Simulation summary

[MN15] RbNbO3 [R3m], on the lattice of KNbO3: calculated E_g (direct) = 6.144 eV
[r2SCAN50] trigonal InGa5P2Sb4 [P3m1], +1.5% isotropic strain within the (0001) plane (remark: doubtful): calculated E_g (direct) = 0.728 eV
[GW (G0W0@r2SCAN)] rhombohedral elemental nitrogen [R-3c], under +2.4% shear between [1-100] and [11-20]: calculated E_g (direct) = 13.65 eV [experiment: N2 (Pa-3): optical gap 8.5 eV (film, 6 K, VUV absorption)]
[DFT (PBEsol)] K2PbCl4 [C2/m], +0.8% biaxial strain in the (001) plane: calculated E_g (direct) = 3.315 eV
[r2SCAN meta-GGA] trigonal Fr2HfCl6 [P-3m1]: calculated E_g (direct) = 4.713 eV
[PBEsol+U] hexagonal yttrium trichloride [P6_3/m]: calculated E_g (direct) = 3.983 eV
[HSE06 hybrid DFT] triclinic Cu2HgSiS2TeSe [P1], -4.5% isotropic strain within the (001) plane: calculated E_g (direct) = 1.548 eV, hole conductivity effective mass (directional harmonic mean) = 0.593 mₑ, energy relative to the unstrained structure = 22.54 meV atom⁻¹, mean in-plane stress σ_∥ (positive = tensile) = -3.713 GPa
[DD-r2SCANH] cubic LiBa4Bi3O12 [Im-3m]: calculated E_g (direct) = 2.541 eV, median optical excitation energy = 9.243 eV
[MS1] orthorhombic carbon ditelluride [Pbcn]: calculated E_g (direct) = 1.016 eV
[GW (G0W0@PBEsol)] cubic krypton [Im-3m]: calculated E_g (direct) = 11.51 eV [experiment: Kr (Fm-3m): band gap 11.59 eV]
[rev-vdW-DF2] Ga2Se3 [Pnma], on the lattice of Sb2Se3: calculated E_g (direct) = 0.538 eV [experiment: unstrained Ga2Se3 (α, sphalerite, F-43m): smallest direct gap 2.1 eV]
[PBEsol+D3(BJ)] La2GeCl2 [R-3m], +2.4% biaxial strain in the (0001) plane, other dimensions held: calculated E_g (direct) = 0.614 eV
[GW (G0W0@r2SCAN)] MgCl2, sheet, +0.5% biaxial strain in its plane (remark: doubtful): calculated E_g (direct) = 10.04 eV
[r2SCANh] monoclinic NaTaI6 [C2/m], +2% biaxial (010) strain at constant perpendicular cell length: calculated E_g (direct) = 1.885 eV
[GLLB-SC] CB4Cl6O [R3m], at 1.5 GPa: calculated E_g (direct) = 6.552 eV
[r2SCAN meta-GGA] tetragonal SrCu2O2 [I4_1/amd], -1% isotropic strain within the (100) plane: calculated E_g (direct) = 2.107 eV [experiment: unstrained SrCu2O2 (tetragonal, I41/amd): band gap 3.3 eV (direct)]
[HSE06+D3] S [C2/c], -1.5% biaxial strain in the (100) plane: calculated E_g (direct) = 3.417 eV, hole conductivity effective mass (directional harmonic mean) = 2.310 mₑ, energy relative to the unstrained structure = 0.302 meV atom⁻¹, mean in-plane stress σ_∥ (positive = tensile) = -0.131 GPa
[HSE06+D3(BJ)] monoclinic C6H7N3O3 [P2_1/c], +1.6% biaxial (001) strain at constant perpendicular cell length: calculated E_g (direct) = 4.202 eV
[DD-RSH-CAM] tetragonal Na2GeMoN4 [I-4]: calculated E_g (direct) = 3.897 eV
[HSE06 hybrid DFT] CaSb2O4 [I4/mmm]: calculated E_g (direct) = 2.161 eV, hole conductivity effective mass (directional harmonic mean) = 0.807 mₑ
[GW (G0W0@LDA)] cubic caesium lead bromide [Pm-3m], ε_[110] = +1%, uniaxial: calculated E_g (direct) = 2.627 eV
[evGW0@r2SCAN] tetragonal AISe, [001] axis strained by +2.4%, remaining dimensions unchanged: calculated E_g (direct) = 0.701 eV, median optical excitation energy = 4.579 eV [experiment: unstrained AgInSe2 (I-42d): band gap 1.2 eV (powder, optical band gap)]
[evGW0@r2SCAN] monoclinic Pb5S2Se2Te [C2/m], [010] axis strained by -2.25%, remaining dimensions unchanged: calculated E_g (direct) = 0.664 eV
[DD-PBE0] rhombohedral MgB2GeO6 [R-3], pressure: 2 GPa: calculated E_g (direct) = 8.243 eV, median optical excitation energy = 15.90 eV
[GW (G0W0@r2SCAN)] monoclinic Pb7SnS6Se2 [C2/m], -1.5% biaxial (100) strain at constant perpendicular cell length: calculated E_g (direct) = 0.380 eV
[HSE06 hybrid DFT] Li2Y2SiS6 [Cc]: calculated E_g (direct) = 3.442 eV
[AK13] trigonal RbMgBiCl6 [P312], pressure: 4.5 GPa: calculated E_g (direct) = 5.034 eV
[HSE06+D3(BJ)] monoclinic LiH4PCO3 [P2_1/c], [010] axis strained by +2.4%, remaining dimensions unchanged: calculated E_g (direct) = 7.694 eV, hole conductivity effective mass (directional harmonic mean) = 3.743 mₑ, energy relative to the unstrained structure = 0.872 meV atom⁻¹, uniaxial stress (tension positive) = 1.270 GPa
[CAM-B3LYP] 8H-carborundum: calculated E_g (direct) = 7.170 eV, median optical excitation energy = 12.07 eV [experiment: SiC (3C, F-43m): smallest direct gap 6.0 eV (298 K)]
[GAM] tetragonal InBiV2O8 [I-4]: calculated E_g (direct) = 2.090 eV
[HSE06 hybrid DFT] tetragonal SiGe7 [P-4m2], ε_[001] = -3%, uniaxial: calculated E_g (direct) = 0.669 eV
[GW (G0W0@PBE)] monoclinic Ag2HgSiS3Se [Cm]: calculated E_g (direct) = 1.115 eV